When the (11-20) surface of wurtzite ZnS (P63mc) (3.8 Å film) is calculated with r2SCAN, the electron affinity is 2.90 eV. Experiment gives ZnS (cubic, F-43m) an electron affinity of 3.9 eV (298 K).
We ran PBE+D3(BJ) on a two-dimensional (2D) nanosheet of Janus SnSSe (1L) and found that its calculated band gap is 0.92 eV. When SnSSe (alloy, P-3m1) is measured, the band gap is 1.59 eV (nanostructure, diffuse reflectance).
When Si₅C₄Ge (Cm) is calculated with PBEsol, the lattice constant a is 10.80 Å, the lattice constant b is 3.135 Å and the lattice constant c is 8.047 Å.
When GeSi₂O₆ (C2) is calculated with HSE06@PBE, the calculated widest gap near the Fermi level is 6.693 eV and the calculated gap between filled and empty levels is 6.693 eV.
When B₂Nb₂SO₇ (Cm) is calculated with r2SCAN, the calculated band gap is 1.36 eV.
We ran r²SCAN+D3(BJ) on a two-dimensional (2D) nanosheet of GaIn₅Se₆ (Cm) (layer count 2) and found that its mean distance to the nearest neighbour is 2.593 Å, its height between the outermost atoms is 13.82 Å and its mean spacing of the layers is 8.404 Å.
We ran PBE on rutile GeO₂ and found that its volume is 9.8 Å³/atom. Experiment gives it a volume of 9.20 Å³/atom (diffraction).
We ran PBE on a (101̄0)-oriented surface of TaN (P6̄2m) (16.3 Å thick film) and found that its density of states within about 0.2 eV of the Fermi level is 0.226 states/eV per atom.
When a sheet of BiSb3Te6 (Cm) (2 layers) is calculated with PBE+D3(BJ), the ionization potential is 4.72 eV.
When a (112̄0)-oriented surface of Zn₃MgS₂Se₂ (P3m1) (10.0 Å thick film) is calculated with PBEsol+D3, the electron affinity is 3.44 eV.
We ran PBEsol on a neutral O-site vacancy (next to 2 Sn) in SnTiBa₂O₆ (Amm2) (30-atom supercell, elemental reference states) and found that its formation energy is 4.12 eV.
When Ga₂In₃P₄As (R3m) is calculated with PBE (remark: doubtful), the shear modulus (Hill average) is 32.50 GPa, the Young's modulus (Hill average) is 82.75 GPa, the elastic constant C11 is 105.6 GPa, the elastic constant C12 is 41.30 GPa, the elastic constant C13 is 31.85 GPa and the elastic constant C33 is 125.6 GPa.